Simulation summary

Crystal; Symmetry; System; Functional; Remark; Result; experimental value
tetragonal CsO4OsRb; #82; -; MACE-MPA-0 (machine-learned potential); -; bulk elastic modulus 18 GPa; -
tetragonal Al2Fe3Ga; #123; -; MACE-MPA-0 (machine-learned potential); -; "Hill-averaged shear modulus GH 72.30 GPa; Young's modulus (Voigt–Reuss–Hill average) 182.5 GPa; elastic stiffness c11 165.2 GPa; elastic stiffness c12 112.2 GPa; elastic stiffness c13 104.9 GPa; elastic stiffness c33 176.7 GPa"; -
Pu2SOF2; P-4m2; -; DFT (PBEsol); -; magnetic moment per atom 1.67 μ_B/atom; -
hexagonal Al3C3Sc; #194; -; HSE12s; -; volume per atom 11.5 A^3/atom; volume 11.68 Å³/atom (diffraction)
orthorhombic BaCdLaSrTe4; #74; ordered, space group Imma, 100% unlike pairs; DFT (r2SCAN); -; heat of formation -1.52 eV atom⁻¹; -
triclinic F7PSi; #2; -; rVV10; -; "Hill-averaged shear modulus GH 6.02 GPa; Young's modulus (Voigt–Reuss–Hill average) 15.19 GPa; Voigt-Reuss-Hill Poisson ratio ν_VRH 0.261"; -
monoclinic Mo3SSe7W; #6; -; HSEsol; -; theoretical direct band gap 1.711 eV; -
trigonal InSSbSe2; #156; -; PET-OMAD-S+D3(BJ) (machine-learned potential); -; lowest zone-center optical phonon frequency (negative if imaginary) 47.96 1/cm; -
Mn2CoN; P-6m2; -; DFT (PBEsol); -; heat of formation -0.29 eV atom⁻¹; -
orthorhombic AlGaS2Se; #36; ε_biax = -0.8% in the (010) plane; rev-vdW-DF2; -; "hole effective mass (harmonic mean over directions) 0.823 m0; elastic strain energy 1.424 meV per atom; ⟨σ∥⟩ (tension positive) -1.290 GPa"; -
tetragonal GeSi6Sn; #82; +2.4% (100) biaxial strain, out-of-plane dimension fixed; WC; -; theoretical E_gap 0.35 eV; -
tetragonal Al3La2Pt4Si; #115; -; LAK; doubtful: it includes the strain energy of another functional's geometry; heat of formation -1.21 eV atom⁻¹; -
monoclinic Co2Cu3Pt3; #6; -; hybrid DFT (HSE06); -; magnetic moment per atom 0.59 μ_B/atom; -
tetragonal CuGa2PS2; #119; uniaxial [001] strain of +3%; hybrid DFT (HSE06); -; me* 0.19 m0; -
trigonal MoTe8TiW2; #156; uniaxial [1-100] strain of -1.6%; DFT-LDA; -; density of electronic states g(E) within roughly 0.4 eV on either side of the Fermi level 0.315 states/eV per atom; -
cubic F6Mo; #229; at a pressure of 6 GPa; evGW0@r2SCAN; -; theoretical direct band gap 8.785 eV; -
ZrTi5Ga2O2; Amm2; -; hybrid DFT (HSE06); -; volume per atom 13.9 A^3/atom; -
triclinic C9H11NS3; #1; -; HSE06+BSE; -; "binding energy Eb of the lowest-energy direct exciton 2.162 eV; first bright exciton energy EX 2.893 eV"; -
orthorhombic Ag2Ba; #74; constrained to the BaZn2 lattice; DFT (r2SCAN); -; "average nearest-neighbor distance 2.922 angstrom; mean distance between the silver site and the 4 closest atoms 2.829 angstrom"; -
ZrFeSi; P4/nmm; -; hybrid DFT (HSE06); -; "density of electronic states g(E) within roughly 0.2 eV on either side of the Fermi level 0.296 states/eV per atom; Hill-averaged shear modulus GH 98.67 GPa; Young's modulus (Voigt–Reuss–Hill average) 243.0 GPa; elastic stiffness c11 303.5 GPa; elastic stiffness c12 101.7 GPa; elastic stiffness c13 78.67 GPa"; -
tetragonal Ag8Au; #139; -; DFT (r2SCAN); -; "length of lattice vector a 8.734 angstrom; lattice parameter c 4.091 angstrom; theoretical density 11.28 g/cm³; average nearest-neighbor distance 2.900 angstrom; shortest Ag–neighbor distance in the first coordination shell 2.899 angstrom; longest Ag bond length in the first coordination shell 2.914 angstrom"; -
trigonal Cd2S3Sn; #164; -; DFT (r2SCAN); -; "theoretical density 5.594 g/cm³; average nearest-neighbor distance 2.771 angstrom; length of lattice vector a 3.954 angstrom; lattice parameter c 9.641 angstrom; mean distance between the sulfur site and the 6 closest atoms 2.793 angstrom"; -
Fe2Pt3Pd7; C2/m; +5.4% shear strain between [010] and [100]; DFT (r2SCAN); -; magnetic moment per atom 0.81 μ_B/atom; -
tetragonal Ga4P3Sb; #121; -; hybrid DFT (HSE06); -; "length of lattice vector a 5.624 angstrom; lattice parameter c 11.22 angstrom; theoretical density 4.620 g/cm³; average nearest-neighbor distance 2.400 angstrom"; -